DFT results

| Formula | Symmetry | Functional | Result | expt. |
|---|---|---|---|---|
| TlAuS2 | C2/m | DFT-r2SCAN | net magnetic moment μ 0.00 μB per atom | - |
| strontium yttrium tantalate | R-3 | DFT-HSE06 | computed band gap 5.46 eV | Sr2YTaO6 (P21/c): band gap = 4.7 eV (powder, diffuse reflectance) |
| Gd2Th3O9 | P-3m1 | DFT-r2SCAN | computed lowest direct bandgap 4.39 eV | - |
| RbNbS₃ | P6₃mc | HSEsol | computed lowest direct bandgap 0.90 eV; crystal density 3.53 g/cm³; E_hull (compound itself excluded from the hull) 89 meV per atom | - |